DFT results

Calculations on monoclinic ordered In<sub>0.5</sub>Al<sub>0.5</sub>BP<sub>2</sub> (No. 6) with HSE06 yield a computed energy band gap of 0.80 eV. Calculations on monoclinic In<sub>2</sub>BAlSb<sub>4</sub> (No. 6) with r2SCAN+SOC yield a DOS within ~0.2 eV of E<sub>F</sub> of 0.059 states/eV per atom. Calculations on monoclinic ordered MgS<sub>0.25</sub>Te<sub>0.75</sub> (No. 8) (-2% (001) biaxial strain) with PBEsol yield a V/N of 29.8 A^3/atom. Calculations on tetragonal ordered Hf<sub>0.5</sub>Zr<sub>0.5</sub>TaGe (No. 107) (-1% [110] uniaxial strain) with r2SCAN yield a DOS within ~0.2 eV of E<sub>F</sub> of 0.400 states/eV per atom, an E<sub>strained</sub> − E<sub>unstrained</sub> of 1.893 meV atom⁻¹ and a stress along the uniaxial loading direction (positive for tension) of -3.441 GPa. With SevenNet-l3i5 (machine-learned potential), we obtain for MoPt2-type CrNi<sub>2</sub> a minimum optical phonon frequency ω<sub>min</sub> at the Γ point (imaginary modes negative) of 148.0 cm^-1. Calculations on monoclinic B<sub>5</sub>P<sub>2</sub>AsBi<sub>2</sub> (No. 5) with HLE17 (remark: doubtful) yield a conduction-band effective mass of 0.32 m0. With r2SCAN-L, we obtain for ScNbC2 (R-3m) a computed energy band gap of 0.00 eV. With PBEsol+DMFT, we obtain for rhombohedral Na<sub>2</sub>PdO<sub>2</sub> (No. 166) a computed energy band gap of 0.00 eV. With HSE03, we obtain for tetragonal Pb<sub>2</sub>VO<sub>4</sub> (No. 139) (at the lattice parameters of Ba<sub>2</sub>VO<sub>4</sub>) a computed energy band gap of 1.66 eV. With SCAN, we obtain for orthorhombic Ti<sub>2</sub>NbCoIr<sub>2</sub>Al<sub>6</sub> (No. 38) (remark: doubtful: it includes the strain energy of another functional's geometry) a formation energy referenced to the Cmmm phases of Ti<sub>3</sub>CoIr<sub>2</sub>Al<sub>6</sub> and Nb<sub>3</sub>CoIr<sub>2</sub>Al<sub>6</sub> of -12.10 meV atom⁻¹. Calculations on orthorhombic MgSn<sub>2</sub>S<sub>3</sub> (No. 71) with PET-OMAD-S (machine-learned potential) (remark: without LO-TO splitting) yield a top zone-centre optical mode of 243 cm^-1. Calculations on MgBeSe2 (Cm) with r2SCAN yield a B<sub>0</sub> of 63 GPa. Calculations on trigonal BeCdHgSe<sub>3</sub> (No. 156) (at the lattice parameters of BeCdHgS<sub>3</sub>) with WC yield a computed lowest direct bandgap of 0.494 eV. With rVV10, we obtain for monoclinic HgSb<sub>2</sub>S<sub>4</sub> (No. 12) a V/N of 25.8 A^3/atom. With HSE06, we obtain for YLa (P-6m2) a DOS within ~0.2 eV of E<sub>F</sub> of 1.570 states/eV per atom and an average Fermi velocity of 2.495 10⁵ m/s. Calculations on monoclinic PdAlTe<sub>4</sub> (No. 12) (-2.4% (001) biaxial strain) with PBEsol yield a computed energy band gap of 0.00 eV. With r2SCAN, we obtain for Sc6NiPd2Zn3 (Cmmm) a DOS within ~0.4 eV of E<sub>F</sub> of 0.641 states/eV per atom, a frequency of the highest optical mode at Γ in the computed cell of 254.9 cm^-1 and a formation energy referenced to the P4/mmm phases of Sc<sub>2</sub>NiZn and Sc<sub>2</sub>PdZn of 5.889 meV atom⁻¹. With r2SCAN, we obtain for SrCd2Ge2 (I4/mmm) a formation energy per atom of -0.36 eV/atom. Measurements on unstrained MoB (I41/amd) find a volume of 10.23 Å³/atom (diffraction). With LDA, we obtain for β-MoB (-0.5% (010) biaxial strain) a V/N of 10.0 A^3/atom. Calculations on tetragonal ordered Sn<sub>0.8</sub>Ge<sub>0.2</sub>Te (No. 79) with PBEsol yield a VRH shear modulus G of 27.36 GPa, a VRH-averaged elastic modulus E of 67.89 GPa, a single-crystal elastic constant C11 of 122.6 GPa, a single-crystal elastic constant C12 of 19.49 GPa and a single-crystal elastic constant C13 of -0.38 GPa. Calculations on tetragonal ZrAuCd<sub>2</sub> (No. 123) (at the lattice parameters of ZrAuIn<sub>2</sub>) with OFR2 yield a DOS within ~0.2 eV of E<sub>F</sub> of 0.951 states/eV per atom and an average Fermi velocity of 4.041 10⁵ m/s. With r2SCAN+D3(BJ), we obtain for CaAl2O4 (P21/m) an ε<sub>s</sub> of 9.6. With PET-OMat-S (machine-learned potential), we obtain for rhombohedral ordered Ga<sub>0.2</sub>In<sub>0.8</sub>As<sub>0.6</sub>P<sub>0.4</sub> (No. 160) a minimum optical phonon frequency ω<sub>min</sub> at the Γ point (imaginary modes negative) of 33.79 cm^-1. Calculations on chalcopyrite AgAlS<sub>2</sub> (+1.2% (110) biaxial strain) with r2SCAN yield an E<sub>strained</sub> − E<sub>unstrained</sub> of 1.976 meV atom⁻¹ and an average of the two in-plane principal stresses (tension taken as positive) of 1.280 GPa.